Simulation summary

cubic tantalum metal (space group Im-3m) by GGA-PBE → V/N 18.3 Å³ per atom; vs lab value: volume 18.06 Å³/atom (diffraction)
SrPd2As2 (space group Fmmm) by PET-OMat-S (machine-learned potential) → V/N 20.4 Å³ per atom
tetragonal AgAl3 (space group I4/mmm) by r²SCAN → V/N 16.5 Å³ per atom
zinc-blende ZnS (space group F-43m) by GGA-PBEsol → V/N 19.2 Å³ per atom; vs lab value: volume 19.78 Å³/atom (diffraction)
zinc-blende InP (space group F-43m), +1.5% uniaxial strain along [001] by rev-vdW-DF2 → V/N 26.5 Å³ per atom; vs lab value: unstrained InP (F-43m): volume 25.27 Å³/atom (diffraction)
cubic perovskite caesium cadmium chloride by GGA-PBEsol → V/N 28.3 Å³ per atom; vs lab value: volume 28.12 Å³/atom (diffraction)
B1 zirconium monocarbide by GGA-PBE → V/N 13.0 Å³ per atom; vs lab value: volume 12.98 Å³/atom (298 K, diffraction)
hexagonal NaSnN (space group P63mc) by GGA-PBEsol → V/N 17.3 Å³ per atom; vs lab value: volume 17.44 Å³/atom (220 K, diffraction)
wurtzite beryllia, -1.5% biaxial strain in the (0001) plane by GGA-PBE → V/N 6.8 Å³ per atom; vs lab value: unstrained BeO (P63mc): volume 6.90 Å³/atom (diffraction)
zincblende cadmium telluride, +1.2% biaxial strain in the (001) plane by GGA-PBE → V/N 36.6 Å³ per atom; vs lab value: unstrained CdTe (F-43m): volume 34.01 Å³/atom (diffraction)
alpha-GeTe (space group R3m) by GGA-PBEsol → V/N 26.2 Å³ per atom; vs lab value: GeTe (Fm-3m): volume 27.16 Å³/atom (diffraction)
cubic lithium iodide (space group Fm-3m) by GGA-PBEsol → V/N 25.7 Å³ per atom; vs lab value: volume 27.00 Å³/atom (diffraction)